* tetragonal CePd2P2 in #139: WC calculated bandgap energy 0.00 eV
* zinc-blende AlP in F-43m, on the lattice of GaP: GW (G0W0 from PBEsol) calculated bandgap energy 2.35 eV [experimental value: unstrained AlP (zincblende, F-43m): band gap = 2.42 eV (300 K, indirect)]
* BiSbSeTe$_2$, freestanding sheet: HSEsol calculated bandgap energy 1.07 eV
* TaSiC$_2$ in No. 156: LAK calculated bandgap energy 0.00 eV
* rock-salt AgCl: HSE06@PBE calculated bandgap energy 2.35 eV [experimental value: band gap = 3.28 eV]
* ScAlO$_3$ in No. 155: r²SCAN calculated bandgap energy 4.98 eV
* ordered In$_{0.5}$Ga$_{0.5}$S in No. 160: PBE+D4 calculated bandgap energy 0.93 eV
* La$_2$SSe$_2$ in No. 187, biaxial ε$_∥$ = -0.5%, (10-10) plane: LDA calculated bandgap energy 1.06 eV
* chalcopyrite-type ZnGeP$_2$: PBE+D3(BJ) calculated bandgap energy 1.21 eV [experimental value: band gap = 2.0 eV (single crystal, absorption edge and electroreflectance)]
* Fe$_2$Co$_5$Ni in No. 123, +1% [001] uniaxial strain: PBEsol calculated bandgap energy 0.00 eV
* HfSnS4 in I212121: HSE06 calculated bandgap energy 1.41 eV
* Ag$_2$SeBr$_6$ in No. 225: r²SCAN calculated bandgap energy 1.46 eV